Nb8GaC4 (C2/m) / DFT-r2SCAN / enthalpy of formation: -0.53 eV atom⁻¹
Zn3BeS4 (R3m) / r²SCAN+rVV10 / enthalpy of formation: -1.01 eV atom⁻¹
tetragonal Sr₂AlO₄ (I4/mmm, #139) / DFT-r2SCAN / mass density: 4.91 g/cm^3 / energy relative to competing phases: 60 meV/atom / E_coh per atom: 5.56 eV atom⁻¹ / N(E_F): 0.32 per eV per atom
TiAg2 (P4/nmm) / anisotropic Eliashberg theory in r²SCAN / r2SCAN superconducting critical temperature from the anisotropic Eliashberg equations with any spin–orbit coupling (SOC) correction applied: 0.1 K
orthorhombic Rb₂Te₃ (Pnma, #62) / Boltzmann equation in r²SCAN+rVV10 / ratio of coherence conductivity κ_c to total lattice thermal conductivity κ_L at 300 K (BTE with the r2SCAN functional): 26.91 % / lattice thermal conductivity anisotropy ratio κ_max/κ_min at 300 K (BTE, r2SCAN): 1.32 / lowest directional κ_L at 300 K (r2SCAN, phonon BTE): 0.39 W m-1 K-1 / mean relative phonon linewidth at 300 K (BTE, r2SCAN): 4.30 % / orientation-averaged phonon thermal conductivity at 300 K from r²SCAN Boltzmann transport calculations: 0.47 W m-1 K-1
Gd3GaO6 (Cmc21) / DFT-HSE06 / calculated minimum direct band gap: 5.43 eV
orthorhombic CuRhSnS₄ (Imma, #74) / DFT-r2SCAN / modulus of elasticity in shear: 48 GPa / elastic modulus (E): 124 GPa
fergusonite GdTaO₄ (C2/c, #15) / Boltzmann equation in r²SCAN (remark: without scattering by spins) / lattice thermal conductivity anisotropy ratio κ_max/κ_min at 300 K (BTE, r2SCAN): 1.46 / lowest directional κ_L at 300 K (r2SCAN, phonon BTE): 4.34 W m-1 K-1 / orientation-averaged phonon thermal conductivity at 300 K from r²SCAN Boltzmann transport calculations: 5.48 W m-1 K-1
orthorhombic Bi₂Fe₄O₉ (Pbam, #55) / r²SCAN+U (remark: without scattering by spins) / lattice thermal conductivity along the a axis at 300 K from the Boltzmann transport equation with r2SCAN+U: 3.14 W m-1 K-1 / κ_lat,b (300 K, BTE, r²SCAN+U): 3.80 W m-1 K-1 / κ_L along c at 300 K (r2SCAN+U, phonon BTE): 4.21 W m-1 K-1 / maximum directional κ_L at 300 K from the r2SCAN+U phonon Boltzmann transport equation: 4.21 W m-1 K-1 / average κ_L at 300 K without isotope scattering (r2SCAN+U, phonon BTE): 3.74 W m-1 K-1
LaBiSb (Cmce) / r²SCAN+rVV10 / middle principal plasma frequency normalised by the highest: 0.85 / integrated solar absorptance A_sol of an optically flat surface: 45 % / visible light transmission (VLT) at 10 nm film thickness: 35 % / plasmonic quality factor −ε_1/ε_2 at 633 nm: 0.00 / optical reflectivity at a wavelength of 633 nm: 46 % / difference in %R between polarizations (λ = 633 nm): 13 points
corundum (Al₂O₃) / r²SCAN+rVV10 / r2SCAN phonon thermal conductivity in the a direction at 300 K from Boltzmann transport theory: 36.69 W m-1 K-1 / κ_ph(300 K) parallel to b from the Peierls–Boltzmann equation at the r²SCAN level: 36.69 W m-1 K-1 / lattice thermal conductivity along the c axis at 300 K (BTE, r2SCAN): 40.30 W m-1 K-1 / Λ_50 at 300 K (phonon BTE, r2SCAN): 52.8 nm / mean κ_lat at 300 K with no phonon–isotope scattering (r2SCAN phonon BTE): 37.95 W m-1 K-1 / r2SCAN BTE 4ph share of heat-carrying phonon scattering at T = 300 K: 3.2 %; vs measured: thermal conductivity 0.3 W/(cm K) (corundum, in the basal plane, 298 K), thermal conductivity 35 W/(m K) (sapphire, single crystal, along c, 311 K, high vacuum apparatus)
orthorhombic RbTlTiO₃ (Cmcm, #63) / r²SCAN+rVV10 / r2SCAN phonon thermal conductivity in the a direction at 300 K from Boltzmann transport theory: 0.88 W m-1 K-1 / κ_ph(300 K) parallel to b from the Peierls–Boltzmann equation at the r²SCAN level: 0.53 W m-1 K-1 / lattice thermal conductivity along the c axis at 300 K (BTE, r2SCAN): 2.88 W m-1 K-1 / Λ_50 at 300 K (phonon BTE, r2SCAN): 2.0 nm / mean κ_lat at 300 K with no phonon–isotope scattering (r2SCAN phonon BTE): 1.44 W m-1 K-1 / r2SCAN BTE 4ph share of heat-carrying phonon scattering at T = 300 K: 17.0 %
rhombohedral LaGaO3 (R-3c) / DFT-r2SCAN / volume: 11.8 Å³/atom; vs measured: volume 11.91 Å³/atom (diffraction)
Ta2Ni3Si (P63/mmc) / DFT-r2SCAN / magnetic moment: 0.48 Bohr magnetons per atom
orthorhombic Ga₈SiO₁₄(001) surface (Pmc2₁, #26) / DFT-r2SCAN (remark: perhaps lowered by a distortion) / surface energy γ: 1.11 J/m2
B20 RuGe, element: Ge / r²SCAN, harmonic / softest optical mode frequency at the Γ point (r2SCAN, negative for an unstable mode): 120 1/cm / highest optical phonon frequency at the Gamma point calculated with r2SCAN without LO/TO splitting: 298 1/cm / minimum r2SCAN phonon frequency at cell-doubling zone-boundary points (negative if imaginary): 96 1/cm / softest unstable phonon frequency calculated with the r2SCAN functional (negative, or 0 if there is none): 0 1/cm / r²SCAN maximum phonon frequency ω_max: 314 1/cm / first moment of the normalized r2SCAN phonon density of states: 193 1/cm
tetragonal TiHg (P4/mmm, #123) / DFT-r2SCAN / mass density: 11.08 g/cm^3 / energy relative to competing phases: -33 meV/atom / E_coh per atom: 2.69 eV atom⁻¹ / N(E_F): 0.67 per eV per atom
Sc5As2 (C2/c), (11-3) surface / DFT-r2SCAN / surface energy γ: 1.25 J/m2
rhombohedral ScIn₂Se₄ (R-3m, #166) / r²SCAN+rVV10 / modulus of elasticity in shear: 8 GPa / elastic modulus (E): 22 GPa
monoclinic LaYO₂(O₂) (Cm, #8) / Boltzmann equation in r²SCAN / off-diagonal share of κ_lat at 300 K with the r2SCAN meta-GGA: 2.12 % / lattice thermal conductivity anisotropy ratio κ_max/κ_min at 300 K (BTE, r2SCAN): 1.36 / lowest directional κ_L at 300 K (r2SCAN, phonon BTE): 6.93 W m-1 K-1 / r2SCAN average phonon linewidth-to-frequency ratio at 300 K: 1.9 % / orientation-averaged phonon thermal conductivity at 300 K from r²SCAN Boltzmann transport calculations: 8.51 W m-1 K-1
Be2TeS (I-42d) / DFT-r2SCAN / r2SCAN phonon thermal conductivity in the a direction at 300 K from Boltzmann transport theory: 30.82 W m-1 K-1 / κ_ph(300 K) parallel to b from the Peierls–Boltzmann equation at the r²SCAN level: 30.82 W m-1 K-1 / lattice thermal conductivity along the c axis at 300 K (BTE, r2SCAN): 34.63 W m-1 K-1 / Λ_50 at 300 K (phonon BTE, r2SCAN): 361.3 nm / mean κ_lat at 300 K with no phonon–isotope scattering (r2SCAN phonon BTE): 37.02 W m-1 K-1 / r2SCAN BTE 4ph share of heat-carrying phonon scattering at T = 300 K: 3.3 %
orthorhombic HfWSi(210) surface (Pnma, #62) / DFT-r2SCAN / surface energy γ: 2.35 J/m2
chalcopyrite-type ZnSnSb₂(110) surface / DFT-r2SCAN / surface energy γ: 0.54 J/m2
CdSiSb2 (I-42d) / DD-RSH-CAM with spin-orbit coupling / calculated excess of the smallest direct bandgap over the fundamental bandgap at the DD-RSH-CAM level: 0.00 eV